Simulation summary

compound & space group & observed & method & remark & formation energy [eV/atom] \\
\hline
SrTiO3 & Amm2 & SrTiO3 (Pm-3m): formation enthalpy = -3.46 eV/atom & SevenNet-0+D3(BJ) (machine-learned potential) & - & -3.28 \\
perovskite KMgF3 & Pm-3m & - & LDA & - & -3.78 \\
ordered Hf0.6Ti0.4N & I4/mmm, tetragonal & - & PBE & - & -1.90 \\
ZrNb2MoN4 & Cm & - & RPBE & doubtful: it includes the strain energy of another functional's geometry & -0.76 \\
NbWSe2Te2 & P3m1, trigonal & - & r2SCAN & doubtful: it includes the strain energy of another functional's geometry & -0.49 \\
ordered Hf0.2Zr0.8Se2 & R-3m, rhombohedral & - & PBE & - & -1.01 \\
MgCu2PbTe4 & I-4, tetragonal & - & PET-MAD-S 1.6 (machine-learned potential) & - & -0.37 \\
pyrite-type iridium oxide & - & IrO2 (P42/mnm): formation enthalpy = -241.5 kJ/mol, or -0.8343 eV/atom (298 K) & PBE & - & -0.70 \\
CuAlHfTiO6 & R3 & - & RPBE & doubtful: it includes the strain energy of another functional's geometry & -2.40 \\
GaSn11 & Cm, monoclinic & - & PBEsol & - & -0.02 \\
Li3AuI4 & I4/mmm, tetragonal & - & PBE & - & -0.94 \\
LaPbAlTiO6 & F-43m, cubic & - & LDA & - & -3.15 \\
MgHgZn2O4 & Ima2, orthorhombic & - & PBEsol & - & -1.42 \\
ReGe2 & I4/mmm & ReGe2 (phase not stated): formation enthalpy = -8.37 kJ/mol (vapor-tension measurements) & PET-MAD-S 1.6 (machine-learned potential) & - & 0.29 \\
Ag2As2S3Te3 & Cm, monoclinic & - & PBE+D3(BJ) & doubtful: it includes the strain energy of another functional's geometry & -0.01 \\
Sc2Mn2Fe2O9 & P21/c & - & PBE+U & - & -2.36 \\
L12 PtCu3 & - & formation enthalpy = -43.2 kJ/mol, or -0.112 eV per atom & PBEsol & - & -0.13 \\
K2ZrWCl6 & P-3m1, trigonal & - & r2SCAN & doubtful: it includes the strain energy of another functional's geometry & -1.51 \\
Cd2ZnSSe2 & Cm, monoclinic & - & PBE & - & -0.65 \\
Pd6GeSi2 & P-6, hexagonal & - & SevenNet-0 (machine-learned potential) & - & -0.64 \\
MnFePtNi9 & Amm2, orthorhombic & - & SevenNet-0 (machine-learned potential) & - & -0.04 \\
AlN & P63/mmc & AlN (P63mc): formation enthalpy = -318 kJ/mol (298 K, Kubaschewski thermochemical tables) & SevenNet-l3i5 (machine-learned potential) & doubtful: it includes the strain energy of another functional's geometry & -0.91 \\
In2Al3P2As3 & R3m, rhombohedral & - & PBEsol+D3 & - & -0.35 \\
RuNi3GeSi3 & Pm & - & r2SCAN & doubtful: it includes the strain energy of another functional's geometry & -0.46 \\